## ordered GaTe<sub>0.25</sub>Se<sub>0.75</sub> (space group P3m1)
rVV10 results
frequency of the lowest Γ-point optical mode (negative values denote imaginary frequencies): 17.30 cm^-1

## ordered In<sub>0.25</sub>Ga<sub>0.75</sub>As (space group P-4m2), same cell size and shape as InGa<sub>3</sub>P<sub>4</sub>
DFT (PBEsol) results
frequency of the lowest Γ-point optical mode (negative values denote imaginary frequencies): 30.93 cm^-1

## hcp rhodium (space group P6<sub>3</sub>/mmc)
PW91 results
frequency of the lowest Γ-point optical mode (negative values denote imaginary frequencies): 151.3 cm^-1

## CuAu-type copper indium diselenide, +2% biaxial strain in (001), no Poisson relaxation
r2SCAN meta-GGA results
frequency of the lowest Γ-point optical mode (negative values denote imaginary frequencies): 47.79 cm^-1

## Sb<sub>2</sub>Te<sub>3</sub> (antimony telluride), atomically thin sheet
DFT (PBE) results
frequency of the lowest Γ-point optical mode (negative values denote imaginary frequencies): 44.40 cm^-1

## h-boron nitride, +2.25% [11-20]/[1-100] shear strain
rev-vdW-DF2 results
frequency of the lowest Γ-point optical mode (negative values denote imaginary frequencies): 34.57 cm^-1

## GeO<sub>2</sub> (germanium dioxide) (space group I4<sub>1</sub>/amd)
DFT (PBEsol) results
frequency of the lowest Γ-point optical mode (negative values denote imaginary frequencies): 191.4 cm^-1
relative permittivity ε<sub>r</sub> (electronic contribution, averaged over directions): 4.037
long-wavelength refractive index n<sub>∞</sub> averaged over polarisation directions: 2.009
signed birefringence (n<sub>ε</sub> − n<sub>ω</sub>): 0.012
measured: GeO2 (P42/mnm): electronic permittivity 4.4 (along c); GeO2 (hexagonal, P3121): size of the birefringence 0.04; GeO2 (quartz, P3121): refractive index 1.735

## Zr<sub>2</sub>CN (space group P4/mmm), same cell size and shape as Ti<sub>2</sub>CN
r2SCAN meta-GGA results
frequency of the lowest Γ-point optical mode (negative values denote imaginary frequencies): 266.4 cm^-1

## ZnHgSTe (space group Pmm2), +1.5% shear strain between [100] and [001]
Stillinger-Weber (force field) results
frequency of the lowest Γ-point optical mode (negative values denote imaginary frequencies): 83.50 cm^-1

## CaZnAsI (space group P3m1)
PET-MAD-S 1.6+D3(BJ) (machine-learned potential) results
frequency of the lowest Γ-point optical mode (negative values denote imaginary frequencies): -35.71 cm^-1

## ordered Zr<sub>0.5</sub>Ti<sub>0.5</sub>O<sub>2</sub> (space group Cmmm), +1.5% uniaxial deformation along [001], cell otherwise fixed
DFT (PBE) results
frequency of the lowest Γ-point optical mode (negative values denote imaginary frequencies): -240.6 cm^-1

## AuInO<sub>2</sub> (space group P6<sub>3</sub>/mmc)
MACE-MPA-0 (machine-learned potential) results
frequency of the lowest Γ-point optical mode (negative values denote imaginary frequencies): 44.01 cm^-1